[optB88-vdW] NiFe (Pm-3m, cubic): net magnetic moment μ = 1.67 μB per atom; vs experimental value: Fe0.5Ni0.5 (alloy, Fm-3m): saturation moment per atom 1.65 μB (magnetisation)
[Stillinger-Weber (force field)] Cd6ZnSTe6 (Cm, monoclinic): lowest q = 0 optical phonon frequency ν_opt (minus sign if imaginary) = 45.61 cm⁻¹
[PBE+D3(BJ)] ordered Sn0.2Si0.8C (R3m, rhombohedral), +1.5% (10-10) biaxial strain, out-of-plane dimension fixed: CBM effective mass = 0.37 m_0
[HSE06@PBE] ordered ZnSe0.5Te0.5 (P3m1, trigonal), (0001)-plane biaxial strain: +2%: calculated lowest direct bandgap = 1.345 eV; vs experimental value: unstrained ZnSe0.5Te0.5 (alloy, F-43m): band gap 2.3 eV
[PBE] LaPt5 (P6/mmm, hexagonal): electronic density of states near the Fermi level (within about 0.2 eV) = 0.712 states/eV per atom
[PBEsol+U] RbNiBr3 (P63/mmc): largest single-site spin moment (m_max) = 1.600 Bohr magnetons
[PET-OMAD-S (machine-learned potential)] InBSb2 (P-4m2, tetragonal) (remark: without LO-TO splitting): highest Γ-point phonon frequency = 490 cm⁻¹
[r2SCAN] Co2Bi2Cr2O9 (P21/c, monoclinic): largest single-site spin moment (m_max) = 2.650 Bohr magnetons
[LDA] Li2NbOsSe6 (R3, rhombohedral): electronic density of states near the Fermi level (within about 0.2 eV) = 0.670 states/eV per atom
[PET-OMat-S (machine-learned potential)] RuCo2NiSi8 (P2/m, monoclinic), (001)-plane biaxial strain: +0.5%: elastic strain energy = 0.491 meV atom⁻¹, avg. in-plane stress (+ = tension) = 1.185 GPa
[PBE] rhombohedral BaTiO3 (R3m), -2% biaxial strain in the (0001) plane: length of lattice vector a = 5.633 Å, cell length c = 7.137 Å, crystal density = 5.922 g cm⁻³, average nearest-neighbor distance = 2.061 Å, shortest Ti–neighbor distance in the first coordination shell = 1.877 Å, maximum distance from Ti to its first-shell neighbors = 1.877 Å; vs experimental value: unstrained BaTiO3 (R3m): a = 5.654, c = 6.954 Å (diffraction); unstrained BaTiO3 (tetragonal, P4mm): density 5.9988 g/cm³ (single crystal, 298 K)
[Stillinger-Weber (force field)] MoSeTe, 2D form, +2.4% equibiaxial in-plane strain: elastic strain energy = 13.82 meV atom⁻¹, mean normal membrane stress (tension positive) = 2.562 N/m
[PBE] ordered NbAs0.25P0.75 (C2, monoclinic), [010] axis strained uniaxially by +1.2%: elastic strain energy = 1.339 meV atom⁻¹, uniaxial stress (tension positive) = 2.191 GPa
[PBE] Cs2Cd3N2Se (P6/mmm, hexagonal): calculated E_gap = 0.00 eV
[PET-OMat-S (machine-learned potential)] Sn2Si4C3Ge3 (Cm, monoclinic), +2.4% (010) biaxial strain, out-of-plane dimension fixed: elastic strain energy = 13.70 meV atom⁻¹, avg. in-plane stress (+ = tension) = 4.919 GPa
[CHGNet 0.3.0 (machine-learned potential)] ordered In0.5Ga0.5P0.5Sb0.5 (Pmm2, orthorhombic) (remark: doubtful: it relaxed to a cell whose proportions differ from the given one's by over 8%): lowest q = 0 optical phonon frequency ν_opt (minus sign if imaginary) = 44.55 cm⁻¹